Simulation summary

We ran r²SCAN+rVV10 on C6H6 (space group Pbca, No. 61) (+1.5% (010) biaxial strain) and found that its theoretical VBM–CBM gap is 4.6 eV. As measured, unstrained C6H6 (Pbca) has a band gap of 7.6 eV (lower end of the quoted range of measured gaps).

When Ta5CoRu5Pt (space group Imm2) (+2.25% shear strain between [010] and [001]) is calculated with HSE06, the theoretical VBM–CBM gap is 0.0 eV.

When Al5NiCo2 (space group I4mm, No. 107) is calculated with HSE06, the theoretical VBM–CBM gap is 0.0 eV.

When ZrHf (space group P-6m2, No. 187) (+3% (0001) biaxial strain) is calculated with WC, the theoretical VBM–CBM gap is 0.0 eV.